First-principles data

trigonal Cd2SeTe [No. 156], (11-20) surface plane, 4.4 Å thick film | HSE06@PBE | ionization potential: 6.18 eV
α-SnSe, sheet, number of layers: 1 | LDA | ionization potential: 4.58 eV [observed: SnSe (orthorhombic (GeS-type, Pnma)): ionisation energy = 4.92 eV ((100) face, XPS secondary cut-off)]
rhombohedral CdCl2 [No. 166], sheet, 3-layer | HSE06@PBE | ionization potential: 8.95 eV
orthorhombic ZnGeN2, (100) surface plane, 5.4 Å thick film | HSE06@PBE | ionization potential: 6.67 eV
rhombohedral Cs2TiCl3Br3 [No. 160], (11-20) surface plane, 3.7 Å thick film | r2SCAN+rVV10 | ionization potential: 6.75 eV
AgLiCl2 [R-3m], (10-10) surface, 4.3 Å film | HSE06@PBE | ionization potential: 6.34 eV
tetragonal MgHfN2 [No. 122], (110) surface plane, 5.1 Å thick film | PBE | ionization potential: 3.86 eV
tetragonal CdZn2S2Se [No. 119], (100) surface plane, 9.9 Å thick film | HSE06@PBE | ionization potential: 6.47 eV
In2TeS, sheet | r2SCAN (remark: doubtful) | ionization potential: 5.97 eV
Pb4S2SeTe [C2/m], (100) surface, 21.1 Å film | PW91 | ionization potential: 5.05 eV
orthorhombic MnSeO3 [No. 62], (100) surface plane, 12.0 Å thick film | r2SCAN (remark: not the ground state) | ionization potential: 5.81 eV
trigonal MgHgSe2 [No. 156], (11-20) surface plane, 6.4 Å thick film | WC | ionization potential: 5.82 eV
rhombohedral ScAlO3 [No. 161], (11-20) surface plane, 7.7 Å thick film | PBE | ionization potential: 6.60 eV
WSSe, neutral V_{Se} defect in a sheet, biaxial strain ε∥ = -1%, cell size 36 atoms | LDA (remark: doubtful) | ionization potential: 5.38 eV
Ti2CO2 [I-4m2], sheet, 2 layers | LDA | ionization potential: 7.02 eV
monoclinic In3Al2GaN6 [No. 8], (010) surface plane, 14.9 Å thick film | r2SCAN | ionization potential: 5.24 eV
alpha-As, sheet, 2-layer | rev-vdW-DF2 | ionization potential: 4.52 eV
Sb2Se3, sheet | LDA | ionization potential: 5.47 eV
rhombohedral InAlPSb [No. 160], (11-20) surface plane, 6.5 Å thick film | r2SCAN | ionization potential: 5.31 eV
rhombohedral InGaMgO4 [No. 160], (11-20) surface plane, 8.4 Å thick film | PBE | ionization potential: 5.96 eV
zinc-blende InP [F-43m], (110) surface, 10.5 Å film | LDA | ionization potential: 5.37 eV [observed: ionisation energy = 5.69 eV (zincblende, (110) face, 300 K, photoemission)]
BiSbSeTe2, sheet | PBE+rVV10L | ionization potential: 5.23 eV
tetragonal ZrHfO4 [No. 119], (100) surface plane, 8.0 Å thick film | HSE06 | ionization potential: 7.80 eV
In5GaSe3Te2S, sheet | WC (remark: doubtful) | ionization potential: 5.47 eV
trigonal In2GaAlP4 [No. 156], (11-20) surface plane, 10.1 Å thick film | r2SCAN | ionization potential: 5.62 eV
Pb6S3SeTe2 [P2/m], (110) surface, 7.6 Å film | PBE | ionization potential: 4.89 eV
NaNbO3 [R3c], (11-20) surface, 8.2 Å film | BLYP | ionization potential: 6.79 eV
orthorhombic MgSiN2, (100) surface plane, 13.2 Å thick film | HSE06@PBE | ionization potential: 5.74 eV
cubic CaCl2 [No. 225], (110) surface plane, 7.0 Å thick film | HSEsol | ionization potential: 6.90 eV
MgCoO2 [Pmn21], (100) surface, 4.9 Å film | PBE+U (remark: not the ground state) | ionization potential: 3.99 eV
LiAlO2 [P41212], (001) surface, 6.3 Å film | PW91 | ionization potential: 6.42 eV
cubic C [No. 227], (111) surface plane, 10.3 Å thick hydrogen-passivated film | HSE03 | ionization potential: 3.99 eV